Simulation summary

r²SCAN+rVV10 predicts that Cs2HgCl4 (Pnma) has a calculated least direct gap of 3.34 eV.
HSEsol gives NaCl-type strontium monosulfide a calculated least direct gap of 3.81 eV. When it is measured, the smallest direct gap is 4.83 eV (NaCl type, single crystal, 2 K, direct gap at X point).
r²SCANh gives wulfenite (lead molybdenum oxide) a calculated least direct gap of 3.87 eV.
MS2 gives SiS2-type beryllium dibromide a calculated least direct gap of 6.27 eV.
B3LYP predicts that dolerophanite (copper(II) oxysulfate) has a calculated least direct gap of 3.37 eV.
r²SCAN0 predicts that NaCl-type rubidium bromide has a calculated least direct gap of 6.48 eV. In the lab, it shows a band gap of 7.4 eV (rocksalt).
DD-r²SCANH with spin-orbit coupling predicts that orthorhombic BiO(IO3) (bismuthyl iodate) (Pca2_1) (geometry from r2SCAN plus rVV10 nonlocal correlation) has a calculated least direct gap of 4.09 eV.
PBE0 gives monoclinic Pb3Bi(PO4)3 (Cc) a calculated least direct gap of 5.88 eV.
r²SCAN0 predicts that OsSb2 (Pnnm) has a calculated least direct gap of 2.24 eV.
r²SCANh gives rhombohedral KBO2 (potassium metaborate) (R-3c) a calculated least direct gap of 5.68 eV.
GLLB-SC predicts that monoclinic KInSe2 (C2/c) (geometry from r2SCAN plus rVV10 nonlocal correlation) has a calculated least direct gap of 3.21 eV. Experiment gives KInSe2 (C2/c) an optical gap of 2.71 eV (at an unstated temperature, from a Tauc plot of absorption, on a film).
QSGW predicts that rhombohedral B6P (boron subphosphide) (R-3m) (geometry optimized with r2SCAN) has a calculated least direct gap of 3.99 eV.
revPBE predicts that chalcopyrite AgFeSe2 has a calculated least direct gap of 0.53 eV.
TASK gives trigonal Cs3Sb2Br9 (caesium antimony bromide) (P-3m1) (geometry from r2SCAN plus rVV10 nonlocal correlation) a calculated least direct gap of 2.59 eV. In the lab, it shows an optical gap of 2.3 eV (trigonal).
MS2 predicts that CsLaP4O12 (P21) has a calculated least direct gap of 5.89 eV.
HSE06+D3 predicts that rhombohedral ReCl3 (trirhenium nonachloride) (R-3m) has a calculated least direct gap of 1.56 eV.
HSEsol gives ZrCl3 (P63/mcm) a calculated least direct gap of 1.09 eV.
r²SCAN0 gives triclinic La4Cu6MnS10 (P-1) a calculated least direct gap of 3.44 eV.
HSE06 gives garnet-type Co3Al2Si3O12 a calculated least direct gap of 5.04 eV.
HSE06 with spin-orbit coupling predicts that α-trizinc diphosphide (geometry optimized with r2SCAN) has a calculated least direct gap of 1.19 eV. As measured, it has a band gap of 1.5 eV (300 K, direct).
G₀W₀@HSE06 gives orthorhombic zinc monoantimonide (Pbca) (geometry optimized with r2SCAN) a calculated least direct gap of 0.98 eV.
HSE06 gives CsYHgSe3 (Cmcm) (on the r2SCAN+rVV10 structure) a calculated least direct gap of 2.36 eV. Experimentally, CsYHgSe3 (Cmcm) has an optical gap of 2.54 eV (orthorhombic, single crystal, (001) face).
vdW-DF2 predicts that cubic cobaltosic oxide has a calculated least direct gap of 0.56 eV.
HISS gives Tl2SnS3 (C2/m) (on the r2SCAN+rVV10 structure) a calculated least direct gap of 1.75 eV. Experiment gives it a band gap of 1.44 eV (monoclinic).